Computed values

AgCsKSb (P2₁/m), Si substitutional on Sb, site fraction 1/8 by DFT-PBEsol => net spin moment of the cell 1 μB, largest spin moment on one atom 0.233 μB
Mg₄Zr₅ (I4/mmm) by DFT-HSE06 => density of states within about 0.2 eV of the Fermi level 0.854 states/eV per atom
Te₂V₃ (I4/mmm) by HSEsol => density of states within about 0.4 eV of the Fermi level 0.517 states/eV per atom
CoNiZn₂ (Fm-3m), (110) slab, t_film = 6.0 Å by DFT-PBEsol => net moment 0.2 μB/atom
AsCrRh (P-62m), (10-10) slab, t_film = 11.1 Å by DFT-PBEsol (remark: not the ground state) => computed band gap 0.0 eV; vs experimental value: bulk AsCrRh (P-62m): band gap = 0 eV (a metal, no gap)
CdAlSbS (R3m), (11-20) surface, 10.6 Å film by HISS => computed band gap 2.1 eV
Pb₃SSe₂ (C2/c) by SevenNet-l3i5 (machine-learned potential) => energy of formation -0.6 eV/atom
AgIn (P6/mmm), (10-10) surface, 13.1 Å film by DFT-r2SCAN => mean distance to the nearest neighbour 2.865 Å, distance between the film's outermost nuclei 10.99 Å, shortest distance between two atoms 2.832 Å
As₃SbTe₄Y₈ (R-3m), neutral Te vacancy defect (site 1 of 2), supercell size: 32 atoms, reference: pure elements by MS-B86bl (remark: doubtful: it includes the strain energy of another functional's geometry) => defect formation energy 3.4 eV
MgNiSi (P4/nmm), Cu substitutional on Ni, site fraction 1/8 by DFT-PBEsol => density of states within about 0.4 eV of the Fermi level 0.478 states/eV per atom
cubic FeGaMn₂ by DFT-PBEsol (remark: doubtful) => energy of formation -0.1 eV/atom
InPd₂Pu₂ (P4/mbm), (101) slab, t_film = 5.2 Å by PET-OMat-S (machine-learned potential) (remark: not the ground state) => surface energy 1.0 J/m2
potassium nitrite (P2₁/c), (001) slab, t_film = 13.4 Å by DFT-HSE06 => surface energy 0.1 J/m2
NiSn₃ (P6₃/m), (0001) slab, t_film = 4.0 Å by TM => work function 4.2 eV
CdGe2O5 (P-1), Au substituting for Cd, 1 in 4 by HSE12 => computed widest gap near the Fermi level 2.902 eV, computed gap between filled and empty levels 2.902 eV, net spin moment of the cell 1 μB, largest spin moment on one atom 0.588 μB
Ag₂Cu₃NiSn₂ (Pm), neutral Ag vacancy defect (next to 2 Ag, 4 Cu, 2 Ni and 4 Sn), supercell size: 32 atoms, reference: pure elements by PET-OMAD-S (machine-learned potential) => defect formation energy 0.3 eV